| Crystal | Space group | Case | experiment | Method | V/N [A^3/atom] |
|---|---|---|---|---|---|
| ordered Ge0.125Si0.875 | P-43m | -2.25% biaxial strain in the (001) plane | - | PET-OMat-S (machine-learned potential) | 20.2 |
| CdHgZnSe3 (cadmium mercury zinc selenide) | P3m1 | - | - | GGA-PBE | 28.0 |
| B3NAsSb | P3m1 | - | - | PET-MAD-S 1.6 (machine-learned potential) | 12.7 |
| Li6SbBi | R-3m | -0.5% biaxial strain in the (0001) plane | - | GGA-PBEsol | 17.5 |
| MoCrC2Se2 | P2/m | - | - | GGA-PBEsol | 14.2 |
| WSi2 | Fm-3m | - | WSi2 (I4/mmm): volume 13.48 Å³/atom (diffraction) | optB88-vdW | 17.3 |
| rock-salt SnS | Fm-3m | - | volume 24.39 Å³/atom (diffraction) | rev-vdW-DF2 | 24.5 |
| SrPbO3 | P3m1 | - | SrPbO3 (Pnma): volume 14.54 Å³/atom (diffraction) | GGA-PBE | 15.4 |
| NaAuAs | P63/mmc | - | - | PET-MAD-S 1.6 (machine-learned potential) | 23.6 |
| Be4La2YScO10 | P1 | -2% uniaxial strain along [001] | - | GGA-PBEsol | 10.5 |
| beta-tin | I41/amd | - | volume 27.06 Å³/atom (298 K, diffraction) | GFN1-xTB (tight binding) | 22.2 |
| platinum silicide | P213 | - | PtSi (Pnma): volume 14.79 Å³/atom (diffraction) | GGA-PBE | 15.2 |
| HfTaNb2N4 (hafnium tantalum niobium nitride) | P2/m | - | - | PET-OMat-S (machine-learned potential) | 11.2 |
| ordered Ga0.5Al0.5As | P3m1 | - | - | GFN1-xTB (tight binding) | 22.8 |
| ZrSiC2 | P63mc | - | - | GGA-PBEsol | 13.2 |
| Sc12MnCoTe4 | P-62m | at 4 GPa | - | GGA-PBEsol | 20.0 |
| Cu2InScO4 (copper indium scandium oxide) | P-3m1 | - | - | GGA-PBE | 13.6 |
| ordered Ga0.75Al0.25N | P3m1 | - | - | PET-OMat-S (machine-learned potential) | 11.5 |
| Li2InPb | Fm-3m | +2% biaxial strain in the (001) plane | - | GGA-PBE | 21.7 |
| ordered Ga1.5Al0.5O3 | Cm | - | - | DFT-LDA | 10.0 |
| LiHTa2O6 | R3 | at 1.5 GPa | - | GGA-PBEsol | 9.5 |
| Hf3TiW8 | R3m | -1.6% uniaxial strain along [0001] | - | PET-OMat-S (machine-learned potential) | 18.1 |
| NiAs-type TiAs | P63/mmc | - | - | GGA-PBE | 17.8 |
| ordered Sn0.25Ge0.75Se | Cm | - | - | rev-vdW-DF2 | 25.2 |
| MgCNi3 | Pm-3m | -2.4% biaxial strain in the (001) plane | - | SevenNet-0 (machine-learned potential) | 10.9 |
| ZrGe2SiSe8 | Imm2 | at 4 GPa | - | DFT-LDA | 21.7 |
| SnCSi2O8 | Pmmm | - | - | DFT-LDA | 8.6 |
| Mn3Ni3AsP2 | P-6 | - | - | SevenNet-0 (machine-learned potential) | 11.9 |
| Sn2ZnSeTe2 | P-3m1 | - | - | GGA-PBE | 28.1 |
| Ti3NbSi8 (titanium niobium silicide) | Cm | - | - | PET-MAD-S 1.6 (machine-learned potential) | 14.3 |
| aluminum antimonide | - | +1.2% biaxial strain in the (111) plane | unstrained AlSb (F-43m): volume 28.86 Å³/atom (diffraction) | PBE+D3(BJ) | 30.0 |
| EuH2 | Pnma | - | volume 14.20 Å³/atom (diffraction) | GGA-PBEsol | 12.4 |